c-ZrO₂ was studied in WC, where its calculated smallest direct gap equals 3.696 eV. When ZrO2 (monoclinic, P21/c) is measured, the smallest direct gap is 5.3 eV (electron energy loss spectroscopy).

TlIn₃SbBi₃ [Amm2] (-1.5% biaxial strain parallel to (001)) was studied in MACE-MPA-0 (machine-learned potential), where its E_strained − E_unstrained equals 1.373 meV/atom and its average in-plane stress (tensile positive) equals -0.452 GPa.

Within PET-OMat-S (machine-learned potential), Cd2PCl [R3m] is found to have a bulk modulus K of 24 GPa.

Within PET-OMAD-S (machine-learned potential), Sn₅HfN₈ [F4̄3m] is found to have an E_f of -0.22 eV/atom.

ZrSi₃C₂Ge₂ [P3m1] was studied in PBEsol, where its atomic volume equals 14.9 Å3/atom.

Ni₂MnSb [P4/mmm] (P4/mmm ordering, 33% unlike pairs) was studied in PBEsol, where its calculated E_gap equals 0.00 eV.

Sc2GaN3 [P63/mmc] was studied in r2SCAN, where its total energy with respect to the P3m1 configuration with 17% unlike-atom pairs equals -0.255 meV/atom.

GaN (ε_[112̄0] = +1.5%, uniaxial) was studied in PBEsol, where its lowest optical phonon frequency at Γ (imaginary shown as negative) equals 135.9 cm-1, its mean high-frequency relative permittivity equals 5.943 and its directionally averaged long-wavelength refractive index equals 2.438. In the lab, unstrained GaN (P63mc) shows an electronic permittivity of 5.3. In the lab, unstrained GaN (wurtzite, P63mc) shows a refractive index of 2.35 (at 1000 nm).

Within LDA (VWN), TiW3 [Ama2] is found to have an electronic DOS in a window of about ±0.2 eV centered on the Fermi energy of 0.899 states/eV per atom.

MoW₃S₂Se₆ [Pm] was studied in HSE06@PBE, where its calculated E_gap equals 1.27 eV.

Within rev-vdW-DF2, PbSiPSb [R3m] (using the PbSiAsSb cell parameters) is found to have a lowest optical phonon frequency at Γ (imaginary shown as negative) of 42.74 cm-1.

double perovskite RuLa₂LiO₆ (-0.75% biaxial strain parallel to (010)) was studied in vdW-DF2 (remark: doubtful), where its hole effective mass mh* harmonically averaged over directions equals 2.373 m_e.

Within AM05, wurtzite GaP (-1% biaxial strain parallel to (0001)) (remark: doubtful) is found to have a me* of 0.33 m_e. Measurements on GaP (F-43m) find an electron mass of 0.25 m_e (n-type, cyclotron mass, B along [100], pulsed-field cyclotron resonance).

Al₉Nb₃Ti₄ [P4/mmm] (-2% biaxial strain parallel to (001)) was studied in revTPSS, where its electronic DOS in a window of about ±0.4 eV centered on the Fermi energy equals 0.617 states/eV per atom and its average in-plane stress (tensile positive) equals -4.909 GPa.

V2TaNbO8 [Immm] was studied in PBE, where its cell parameter a equals 6.042 Å, its length of lattice vector b equals 6.619 Å, its unit cell dimension c equals 6.733 Å, its ρ equals 6.214 g/cm3, its nearest-neighbor distance averaged over all atoms equals 2.000 Å and its d_min(V–first shell) equals 1.990 Å.

PtRu₂Pd₃Si₃ [Amm2] was studied in PET-OMat-S (machine-learned potential), where its atomic volume equals 14.4 Å3/atom.

Bi₂Te₃ [R3̄m] (+0.75% biaxial strain parallel to (0001)) was studied in WC, where its calculated smallest direct gap equals 0.153 eV. As measured, unstrained Bi2Te3 (R-3m) has a smallest direct gap of 0.18 eV.

Within r2SCAN, antifluorite Li₂O (-1% biaxial strain parallel to (111)) (remark: without LO-TO splitting) is found to have a highest optical phonon frequency at Γ of 556 cm-1. As measured, unstrained Li2O (antifluorite, Fm-3m) has a highest zone-centre phonon of 520 cm⁻¹ (powder, Raman spectroscopy).

NiCu2 [I4/mmm] was studied in revPBE, where its ⟨vF⟩ equals 4.375 10⁵ m/s.

GaAlPBi [Pmm2] was studied in PBE+D3, where its calculated E_gap equals 0.00 eV.

Within r2SCAN, TlPt₅As [P4/mmm] is found to have a calculated E_gap of 0.00 eV.

Co₄B₃ [C2/c] (+3% biaxial strain parallel to (100)) was studied in PBEsol, where its electronic DOS in a window of about ±0.4 eV centered on the Fermi energy equals 0.956 states/eV per atom, its DOS spin polarization near EF equals -23.50 % and its maximum site-projected spin moment equals 0.353 Bohr magnetons.

Within PBEsol, ordered Ga₀.₅Al₀.₅P [R3m] (-1.2% biaxial strain parallel to (0001)) is found to have an E_strained − E_unstrained of 3.723 meV/atom and an average in-plane stress (tensile positive) of -2.394 GPa.

IrPd₅GeSi₂ [Amm2] was studied in PBE, where its ρ equals 10.55 g/cm3, its nearest-neighbor distance averaged over all atoms equals 2.459 Å, its cell parameter a equals 3.713 Å, its length of lattice vector b equals 11.10 Å, its unit cell dimension c equals 6.516 Å and its mean Ir-site bond distance (CN = 12) equals 2.810 Å.

rutile NbO₂ [P4₂/mnm] was studied in PBE, where its ρ equals 5.782 g/cm3, its nearest-neighbor distance averaged over all atoms equals 2.030 Å, its cell parameter a equals 4.958 Å, its unit cell dimension c equals 2.919 Å and its mean Nb-site bond distance (CN = 6) equals 2.060 Å. When it is measured, the density is 5.9 g/cm³ (rutile type) and a = 4.846, c = 3.031 Å (rutile, high-temperature form).

Within PET-OMat-S (machine-learned potential), In₂Y₃N₅ [R3̄m] is found to have a bulk modulus K of 152 GPa.

Within vdW-DF, RuLaSr₂O₆ [R3̄] is found to have a me* of 0.82 m_e.

Within MACE-MPA-0 (machine-learned potential), NbSc₂O₅ [Cmc2₁] is found to have an E_f of -3.28 eV/atom.

rutile TiO2 [P42/mnm] (-0.75% biaxial strain in the (001) plane) was studied in PBEsol, where its calculated smallest direct gap equals 1.810 eV. Experiment gives unstrained TiO2 (rutile, P42/mnm) a smallest direct gap of 3.2 eV.

Within HSE06@PBE, Si₂N₂O [Cmc2₁] (P = 4 GPa) is found to have a calculated smallest direct gap of 6.816 eV.

A sheet of Sc2P2SeS3Te2 was studied in RPBE (remark: doubtful), where its E_vac − E_VBM equals 5.95 eV.

Zn₃SeTe₂ [Cmc2₁] was studied in GLLB-SC, where its calculated smallest direct gap equals 1.648 eV.